DFT results

orthorhombic yttrium molybdate in Pbcn; r2SCAN meta-GGA (remark: without LO-TO splitting); top optical phonon 992 cm-1
Cu2CoSn3S8 in R-3m; r2SCAN meta-GGA (remark: has imaginary modes; without LO-TO splitting); top optical phonon 366 cm-1
RuPS in P2$_{1}$/c; r2SCAN meta-GGA (remark: without LO-TO splitting); top optical phonon 481 cm-1
CsCuS$_{4}$ in P2$_{1}$2$_{1}$2$_{1}$; r²SCAN+rVV10 (remark: without LO-TO splitting); top optical phonon 483 cm-1
AgCrSnSe$_{2}$S$_{2}$ in Imm2; r2SCAN meta-GGA (remark: without LO-TO splitting); top optical phonon 337 cm-1
CoTe2 in P-3m1; r²SCAN+rVV10 (remark: without LO-TO splitting); top optical phonon 226 cm-1
CuAsTeO6 in P-31c; r2SCAN meta-GGA (remark: without LO-TO splitting); top optical phonon 675 cm-1
Ca$_{5}$Sn$_{2}$As$_{6}$ in Pbam; r²SCAN+rVV10 (remark: without LO-TO splitting); top optical phonon 254 cm-1
La$_{2}$MnCuAs$_{2}$O$_{2}$ in P$\bar{4}$m2; r2SCAN meta-GGA (remark: without LO-TO splitting); top optical phonon 423 cm-1
CsTmSiS4 in P212121; r²SCAN+rVV10 (remark: without LO-TO splitting); top optical phonon 573 cm-1
rock salt europium telluride; r²SCAN+rVV10 (remark: without LO-TO splitting); top optical phonon 116 cm-1; vs lab value: EuTe (Fm-3m): highest zone-centre phonon = 109.5 cm⁻¹ (film, 5 K, far-infrared transmission)
trigonal rubidium hexafluorogermanate; r2SCAN meta-GGA (remark: without LO-TO splitting); top optical phonon 604 cm-1
BaMgMnTe$_{3}$ in Cmcm; r²SCAN+rVV10 (remark: without LO-TO splitting); top optical phonon 234 cm-1
Pb$_{7}$Cl$_{2}$F$_{12}$ in P$\bar{6}$; r2SCAN meta-GGA (remark: has imaginary modes; without LO-TO splitting); top optical phonon 355 cm-1
SrSn3Se4 in Pm; r²SCAN+rVV10 (remark: without LO-TO splitting); top optical phonon 199 cm-1
AgWAsO$_{6}$ in P$\bar{3}$1c; r2SCAN meta-GGA (remark: has imaginary modes; without LO-TO splitting); top optical phonon 796 cm-1